First-principles data

1. orthorhombic copper tantalum oxide (CuTa₂O₆) [No. 44], titanium replacing tantalum (Ti(Ta)), sublattice concentration 1/8: r2SCAN+rVV10 (remark: doubtful) computed widest gap near the Fermi level 1.708 eV [observed: undoped CuTa2O6 (phase not stated): band gap = 2.4 eV]
2. AlPSiS, sheet: WC computed widest gap near the Fermi level 1.825 eV, computed gap between filled and empty levels 1.825 eV
3. GaAl2N3 [P31m], neutral N vacancy (next to 4 Al), 36-atom cell: r²SCAN computed widest gap near the Fermi level 2.867 eV, computed gap between filled and empty levels 0.000 eV [observed: GaAl2N3 (alloy, P63mc): band gap = 4.87 eV (film, optical transmittance and reflectance)]
4. monoclinic O4 Sb1 Sc1 [No. 15], neutral oxygen vacancy defect (Vac(O)) (next to 2 Sb and 1 Sc), periodic cell with 24 atoms: DD-RSH-CAM computed widest gap near the Fermi level 4.251 eV, computed gap between filled and empty levels 4.251 eV
5. monoclinic Cs1 F1 O7 P2 Si1 [No. 4]: HSE computed widest gap near the Fermi level 7.178 eV, computed gap between filled and empty levels 7.178 eV
6. trigonal barium strontium niobium oxide (Ba₃SrNb₂O₉) [No. 164], chlorine replacing oxygen (Cl(O)) (6-fold site), sublattice concentration 1/18: LDA computed widest gap near the Fermi level 2.574 eV, computed gap between filled and empty levels 0.000 eV
7. trigonal H6 Li1 Na1 Si1 [No. 149], neutral sodium-on-lithium antisite (Na(Li)), periodic cell with 72 atoms: GW (G0W0@r2SCAN) computed widest gap near the Fermi level 4.755 eV, computed gap between filled and empty levels 4.755 eV
8. hexagonal beryllium oxide (BeO) [No. 176], neutral beryllium self-interstitial (Beᵢ), periodic cell with 36 atoms: mBEEF computed widest gap near the Fermi level 4.280 eV, computed gap between filled and empty levels 4.280 eV [observed: undoped BeO (P63mc): band gap = 10.59 eV (ground-state structure, not zinc-blende; at Γ)]
9. rhombohedral lithium calcium antimonide (Li₄CaSb₂) [No. 166]: r²SCAN computed widest gap near the Fermi level 1.108 eV, computed gap between filled and empty levels 1.108 eV
10. orthorhombic Pb6 S5 Se1 [No. 47], arsenic replacing sulfur (As(S)) (site 3 of 3), sublattice concentration 1/10: HSE computed widest gap near the Fermi level 0.476 eV, computed gap between filled and empty levels 0.000 eV
11. monoclinic ordered Mg₀.₄Cd₀.₆S₀.₆Te₀.₄ [No. 8], bismuth replacing sulfur (Bi(S)) (site 2 of 3), sublattice concentration 1/9: LDA computed widest gap near the Fermi level 0.212 eV, computed gap between filled and empty levels 0.000 eV
12. Ga4Al2As5Sb [P1], neutral Al-on-Ga antisite (site 2 of 4), 24-atom cell: GGA-PBEsol computed widest gap near the Fermi level 0.563 eV, computed gap between filled and empty levels 0.563 eV